First-principles data

Q: What does rev-vdW-DF2 give for an atomically thin sheet of GeTe₃S [Cm, monoclinic] (layer number N = 1)?
A: The theoretical band gap is 0.00 eV.

Q: What does PBE+D3(BJ) give for an atomically thin sheet of arsenic triselenide (As₂Se₃) [R3̄m, rhombohedral] (2 monolayers)?
A: The mean distance to the nearest neighbour is 2.656 Å, the height between the outermost atoms is 15.54 Å and the mean spacing of the layers is 9.107 Å.

Q: What does PBE give for a (110) slab of CuSn₄ [Ccce, orthorhombic] (d_slab = 8.5 Å)?
A: The surface energy is 0.39 J/m².

Task: estimate the SCAN result for the (110) surface of B2 ScRh [Pm-3m] (13.5 Å film) (remark: doubtful: it includes the strain energy of another functional's geometry).
Answer: surface energy 1.78 J/m²

Q: What does PBE give for Cu2Sb [P4/nmm]?
A: The volume is 16.7 Å³ per atom.
As measured, it has a volume of 16.28 Å³/atom (diffraction).

Task: estimate the HSE06@PBE result for the (11-20) surface of Li2TaNbO6 [R-3] (7.7 Å film).
Answer: theoretical smallest direct gap 4.747 eV

Task: estimate the PW91 result for tantalum pentoxide (Ta₂O₅) [Cmmm, orthorhombic].
Answer: theoretical band gap 1.96 eV
Experiment gives Ta2O5 (Amm2) a band gap of 4.0 eV (powder, diffuse reflectance).

Task: estimate the PET-OMat-S (machine-learned potential) result for Ti2TaNi3Ge3 [Amm2].
Answer: bulk modulus 163 GPa